1. cubic CdTe, ε_[001] = +0.5%, uniaxial: DFT (r2SCAN) E_strained − E_unstrained 0.057 meV atom⁻¹, longitudinal stress in uniaxial tension (+) or compression (−) 0.121 GPa
2. AgTaS3 [R3c]: PET-OMAD-S+D3(BJ) (machine-learned potential) bulk modulus K 98 GPa
3. Li2CdSiO4 [C2221], ε_[001] = +1.5%, uniaxial: DFT (PBEsol) (remark: doubtful) orientationally averaged effective hole mass (harmonic average) 2.984 m0
4. TaW2MoSe8 [Pmm2]: PBE+D3(BJ) cell volume per atom 20.1 A^3/atom
5. MgLaAlO4 [I4mm]: MACE-MPA-0 (machine-learned potential) enthalpy of formation -2.57 eV/atom
6. hcp Cd [P63/mmc], -1% biaxial strain in the (0001) plane: AM05 min. optical phonon freq. at Γ (imag. as negative) 50.72 cm-1
7. CoO [R-3m]: DFT (PBE) net magnetization 0.00 Bohr magnetons per atom
8. GeSi2N4 [R3m], under an applied pressure of 2.5 GPa: DFT (LDA) volume change -0.835 %
9. LuTl3 [Pm-3m]: DFT (PBE) bulk modulus K 45 GPa
10. Cs2CdSnBr2Cl4 [I4/mmm]: DFT (r2SCAN) cell volume per atom 33.4 A^3/atom
11. PdCdSi [Fmmm], under an applied pressure of 3 GPa: DFT (PBEsol) electronic density of states near the Fermi level (within about 0.2 eV) 0.326 states/eV per atom
12. AgGaS2 [R3m]: DFT (PBE) cell volume per atom 19.6 A^3/atom; vs measured: AgGaS2 (I-42d): volume = 21.30 Å³/atom (diffraction)
13. TiMoCN [R3m]: TPSS electronic density of states near the Fermi level (within about 0.2 eV) 0.390 states/eV per atom, average Fermi velocity 5.271 10⁵ m/s
14. ordered Mg0.2Cd0.8O [I-4]: RPBE (remark: doubtful: it includes the strain energy of another functional's geometry) enthalpy of formation -1.19 eV/atom
15. HfTi2Ta2N5 [R3m]: MACE-MPA-0 (machine-learned potential) (remark: without LO-TO splitting) ω_max(Γ) 534 cm-1
16. In3GaP3As [Pmm2], (001) plane strained biaxially by +1.2%: PBE+D3(BJ) computed minimum direct band gap 0.421 eV
17. HfW3Se8 [P1]: DFT (PBE) electronic density of states near the Fermi level (within about 0.4 eV) 0.518 states/eV per atom
18. Ni6BSi2 [P-62m], under biaxial strain of +1.6% in the (10-10) plane, other dimensions fixed: DFT (PBE) computed Eg 0.00 eV
19. GeSi3C3Sn [Pmm2]: DFT (PBE) cell parameter a 3.138 Å, unit-cell edge length b 7.380 Å, lattice constant c 4.774 Å, ρ 4.681 g cm⁻³, mean nearest-neighbor separation 2.028 Å, shortest Si–neighbor distance in the first coordination shell 1.898 Å
20. BaSr2Zr3O9 [P-3m1]: DFT (PBEsol) min. optical phonon freq. at Γ (imag. as negative) -138.6 cm-1
21. Co2Ni2GeSi3 [Pm], (001) plane strained biaxially by -1.5%: DFT (PBE) longest Ni bond length in the first coordination shell 2.856 Å, strain along the (001) plane normal 1.446 %
22. ScBiAl2O6 [R3]: PET-MAD-S 1.6+D3(BJ) (machine-learned potential) cell volume per atom 10.2 A^3/atom
23. IrCuAl4 [P4/mmm]: WC (remark: doubtful: it includes the strain energy of another functional's geometry) enthalpy of formation -0.35 eV/atom
24. K4MnSi2O7 [P-1]: PBE+U largest local magnetic moment (spin contribution) 4.560 μ_B
25. ReO3-type FeF3 [Pm-3m], (001) plane strained biaxially by -0.8%: PET-OMat-S (machine-learned potential) E_strained − E_unstrained 1.607 meV atom⁻¹, ⟨σ∥⟩ (tension positive) -2.203 GPa
26. wurtzite MgTe [P63mc], ε_[1-100] = +1%, uniaxial: DFT (PBEsol) total (electronic + ionic) dielectric constant 8.0; vs measured: unstrained MgTe (β, wurtzite, P63mc): static permittivity = 6.1
27. Li2NiZrO4 [C2/m], ε_[010] = -2.4%, uniaxial: DFT (LDA) computed Eg 0.75 eV
28. ordered Ta0.5Nb0.5P [Pmm2]: DFT (r2SCAN) longest Nb bond length in the first coordination shell 2.540 Å
29. Ta3CN2 [R32]: DFT (r2SCAN) (remark: doubtful: it includes the strain energy of another functional's geometry) enthalpy of formation -1.01 eV/atom
30. chlorargyrite (AgCl), +1.5% shear deformation between [001] and [110]: GFN1-xTB (tight binding) (remark: doubtful) orientationally averaged effective hole mass (harmonic average) 0.935 m0
31. ferroelectric LiNbO3, (10-10) plane strained biaxially by -1.5%: DFT (r2SCAN) computed Eg 3.91 eV; vs measured: unstrained LiNbO3 (R3c): optical gap = 3.8 eV (single crystal, approximate, absorption edge at 330 nm)
32. TiTaSeTe3 [P3m1]: DFT (PBEsol) electronic density of states near the Fermi level (within about 0.2 eV) 0.734 states/eV per atom